DFT results

MnGeAs2 (I-42d) | DFT-PBE | volume: 23.6 Å³/atom
ferruccite (NaBF4) | r²SCANh | calculated band gap: 10.24 eV
strontianite (SrCO3) (Pnma, #62) | revPBE | elastic constant C33: 86.3 GPa | elastic constant C44: 28.8 GPa | elastic constant C66: 19.2 GPa
1T-ZrS2 (P-3m1, #164) | revTPSS (remark: it relaxed far from the starting structure) | calculated least direct gap: 1.78 eV
spinel ZnGa2O4 (Fd-3m) | B3LYP | elastic constant C33: 256 GPa | elastic constant C44: 120 GPa | elastic constant C66: 120 GPa
cubic Laves phase LaAl2 | PET-OMat, Reuss's bound at 300 K, on a structure that the potential relaxed and DFT didn't | bulk modulus: 60 GPa; vs experiment: bulk modulus 69 GPa
spinel CdCr2O4 | DFT-PBEsol | energy of formation: -1.75 eV/atom
CeRu2Si2 (I4/mmm, #139) | B3LYP | lattice constant a: 4.261 Å | lattice constant c: 9.997 Å; vs experiment: a = 4.197, c = 9.797 Å (body-centred tetragonal ThCr2Si2 type, diffraction)
K3SmAs2S8 (C2/c, #15) | rVV10 | lattice constant a: 10.402 Å | lattice constant b: 18.738 Å | lattice constant c: 8.751 Å | cell angle β: 116.02 degrees
PtAs2 (Pa-3, #205) | r²SCAN0 | elastic constant C33: 380 GPa | elastic constant C44: 95.2 GPa | elastic constant C66: 95.2 GPa
Gd3Ga5O12 garnet | vdW-DF3-opt2 | volume: 12.0 Å³/atom; vs experiment: volume 11.87 Å³/atom (diffraction)
Tl4Nb2S11 (P-1, #2) | rev-vdW-DF2 | lattice constant a: 7.786 Å | lattice constant b: 8.854 Å | lattice constant c: 13.284 Å | cell angle α: 72.73 degrees | cell angle β: 88.70 degrees | cell angle γ: 85.98 degrees
Tl2O (R-3m, #166) | DFT (r2SCAN) | energy of formation: -0.66 eV/atom; vs experiment: formation enthalpy -179 kJ/mol
CsCl-type TlI (Pm-3m, #221) | revPBE+D3 (remark: D3 may have made this false) | volume: 41.0 Å³/atom; vs experiment: volume 36.99 Å³/atom (diffraction)
vacancy-ordered double perovskite Cs2SnI6 | PBE0 (remark: the highest polar mode's) | TO phonon at Γ: 163 cm⁻¹
perovskite CaSnO3 | r²SCANh | lattice constant a: 5.665 Å | lattice constant b: 7.872 Å | lattice constant c: 5.499 Å; vs experiment: a = 3.93 Å (perovskite, cubic or pseudocubic cell, on the paper's own axes)
zinc-blende CuCl (F-43m) | r²SCAN+rVV10 | isotropic shear modulus: 7.83 GPa | isotropic Young's modulus: 22.5 GPa | isotropic Poisson's ratio: 0.438 | elastic constant C11: 67.1 GPa | elastic constant C12: 58.0 GPa | elastic constant C13: 58.0 GPa; vs experiment: shear modulus 8.78 GPa (zincblende, Hill average from single-crystal stiffnesses, ultrasonic pulse), Young's modulus 24.8 GPa, Poisson's ratio 0.396 (zincblende, Hill average from single-crystal stiffnesses, ultrasonic pulse), C11 45.5 GPa (cubic), C12 36.3 GPa (sphalerite)
CsSmCdSe3 (Cmcm) | B3LYP | volume: 35.4 Å³/atom; vs experiment: volume 31.66 Å³/atom (153 K, diffraction)
cubic RbBH4 (F-43m, #216) | revTPSS | isotropic shear modulus: 7.75 GPa | isotropic Young's modulus: 19.0 GPa | isotropic Poisson's ratio: 0.225 | elastic constant C11: 27.6 GPa | elastic constant C12: 3.5 GPa | elastic constant C13: 3.5 GPa
calcite CaCO3 | MS2 | isotropic shear modulus: 33.4 GPa | isotropic Young's modulus: 87.9 GPa | isotropic Poisson's ratio: 0.317 | elastic constant C11: 156 GPa | elastic constant C12: 61.1 GPa | elastic constant C13: 58.1 GPa; vs experiment: shear modulus 32 GPa (calcite), Young's modulus 85 GPa (calcite), Poisson's ratio 0.31 (calcite, isotropic average), C11 144 GPa (calcite), C12 55.4 GPa (calcite, single crystal, 298 K), C13 51.1 GPa (calcite)
Heusler Ru2HfSn (Fm-3m) | PBE0 | energy of formation: -0.92 eV/atom
RbSb (P212121, #19) | r²SCAN+D3 | volume: 41.9 Å³/atom; vs experiment: volume 42.17 Å³/atom (diffraction)
Tl2TeBr6 (P4/mnc) | HSE06+D3 (remark: D3 may have made this false) | calculated band gap: 2.60 eV; vs experiment: optical gap 2.06 eV (optical)
rutile SnO2 (P42/mnm) | DFT-PBEsol | static permittivity: 12.5; vs experiment: static permittivity 9 (ceramic)